DFT-PBEsol gives barium triselenide in P-421m (+1.5% (001) biaxial strain) an E(ε) − E(0) of 2.729 meV atom⁻¹ and an avg. in-plane stress (+ = tension) of 1.097 GPa.
DFT-PBEsol predicts that PdIr3Ge2Si2 in Pm has a V/N of 14.9 Å^3/atom.
DFT-PBEsol gives SnCrO5 in Pm (remark: doubtful) an average electron effective mass of 0.84 m_e.
WC gives Co2AgCu2 in C2/m a magnetization M of 0.65 μ_B/atom.
DFT-r2SCAN predicts that HfTa3C4 in C2/m has a mass per unit volume of 13.99 g cm⁻³, a ⟨dNN⟩ of 2.237 Å, a unit-cell parameter a of 10.57 Å, a lattice constant b of 3.183 Å, a lattice parameter c of 5.514 Å and an angle between the a and c axes of the conventional cell of 100.0 degrees.
CHGNet 0.3.0 (machine-learned potential) gives 4H-silicon (+3% (11-20) biaxial strain) an E(ε) − E(0) of 9.940 meV atom⁻¹ and an avg. in-plane stress (+ = tension) of 2.063 GPa.
DFT-PBEsol gives silicon dioxide in P6222 (shear strain of +1.5% between the [1-100] and [11-20] directions) an average electron effective mass of 0.53 m_e. Experimentally, SiO2 (amorphous) has an electron mass of 0.5 m_e (film, tunnelling effective mass, thermally grown thin oxide, Fowler-Nordheim tunnelling).
PBE+D3(BJ) predicts that nickel thiophosphate in C2/m (uniaxially strained by +3.6% along [010]) (remark: not the ground state) has a computed band gap of 0.00 eV. When NiPS3 (C2/m) is measured, the optical gap is 1.8 eV (roughly, the onset of absorption above weak d–d peaks, between 10 and 400 K, by spectroscopic ellipsometry, on a single crystal).
DFT-PBE gives L10 PtPd (-0.5% (001) biaxial strain) a computed band gap of 0.00 eV.
LAK predicts that CdAs in F-43m (remark: doubtful: it includes the strain energy of another functional's geometry) has a total energy with respect to the Pbca structure of 306.5 meV atom⁻¹.
rev-vdW-DF2 predicts that WMoS2Se2 in Pm (+2% biaxial strain in the (001) plane) has a hole conductivity effective mass (directional harmonic mean) of 0.688 m_e.
optB88-vdW gives Hf3Ti5Si8 in Pmm2 (at 5 GPa) a D(E) averaged from about 0.4 eV below to about 0.4 eV above EF of 0.509 states/eV per atom.
DFT-PBEsol predicts that AlVO4 in I41/a (remark: without LO-TO splitting) has a top zone-centre optical mode of 826 1/cm.
DFT (LDA) predicts that Mg6ZnS7 in I-4m2 has a hole conductivity effective mass (directional harmonic mean) of 0.904 m_e.
DFT-PBE predicts that La2ZnTi3O10 in I-4m2 (under 12 GPa) has a unit-cell parameter a of 3.806 Å, a lattice parameter c of 25.66 Å, a mass per unit volume of 5.777 g cm⁻³, a ⟨dNN⟩ of 1.955 Å, a d_min(La–first shell) of 2.470 Å and a d_max from La to its first coordination shell of 2.852 Å.
DFT (LDA) gives HfZrTiN3 in P3m1 (uniaxially strained by -2% along [0001]) a D(E) averaged from about 0.2 eV below to about 0.2 eV above EF of 0.332 states/eV per atom.
HSE06@PBE predicts that Na3AlP2 in C2/c (-4.5% biaxial strain in the (001) plane) has a computed band gap of 2.29 eV.
PET-MAD-S 1.6 (machine-learned potential) predicts that C49 titanium disilicide in Cmcm has a total energy with respect to the Fddd structure of -23.91 meV atom⁻¹.
DFT-PBE predicts that MgGa2SiO6 in P-6m2 (under 1.5 GPa) has a V/N of 10.3 Å^3/atom.
DFT-PBEsol gives KLaMg2O4 in P4/mmm (+3% (001) biaxial strain) an average electron effective mass of 0.31 m_e.
DFT-PBE gives HfWTi2Si4 in Pm (uniaxially strained by +1% along [010]) a D(E) averaged from about 0.2 eV below to about 0.2 eV above EF of 0.577 states/eV per atom.
DFT-PBE gives TaWCN in R3m (uniaxially strained by -1.5% along [0001]) a D(E) averaged from about 0.2 eV below to about 0.2 eV above EF of 0.324 states/eV per atom and a mean magnitude of the group velocity on the Fermi surface of 6.650 10⁵ m/s.
DFT-PBE gives InGaN2 in Pmc21 (-1.5% uniaxial strain along [001], other dimensions held) an E(ε) − E(0) of 2.982 meV atom⁻¹.
r2SCAN+D3(BJ) gives YNbSe2Te2 in P-6m2 (under 4 GPa) a V/N of 25.2 Å^3/atom.
DFT (LDA) predicts that a sheet of Re2SSe3 has a D(E) averaged from about 0.2 eV below to about 0.2 eV above EF of 0.234 states/eV per atom.
DFT-r2SCAN predicts that a two-dimensional crystal of ordered W0.5Mo0.5S2 (+1.5% in-plane uniaxial strain perpendicular to the shortest lattice vector) has an E(ε) − E(0) of 2.768 meV atom⁻¹ and a uniaxial stress (tension positive) of 1.997 N/m.
DFT-PBE predicts that Pb3ZrTi2O9 in P4mm has a computed smallest direct gap of 1.917 eV.
PBE+U gives CaCrSi2O7 in Cmcm a largest atomic spin magnetic moment of 2.130 μB.
DFT-PBE gives gadolinium mononitride in Fm-3m (+0.5% (110) biaxial strain) a magnetization M of 3.50 μ_B/atom. Measurements on unstrained GdN (Fm-3m) find a saturation moment per atom of 3.3 μB (0 K).
DFT-PBEsol gives CuGaSTe in R3m (-2% uniaxial strain along [0001]) a unit-cell parameter a of 3.986 Å, a lattice parameter c of 19.20 Å, a mass per unit volume of 5.525 g cm⁻³, a ⟨dNN⟩ of 2.337 Å, a d_max from S to its first coordination shell of 2.321 Å and a mean transverse strain ε_trans of 0.429 %.
DFT-PBE predicts that CoCu2 in Fm-3m has a C44 of 8.82 GPa and a largest atomic spin magnetic moment of 1.612 μB.
MACE-MPA-0 (machine-learned potential) gives SnPb3S4 in Pm-3m a lowest zone-center optical phonon frequency (negative if imaginary) of -110.2 1/cm.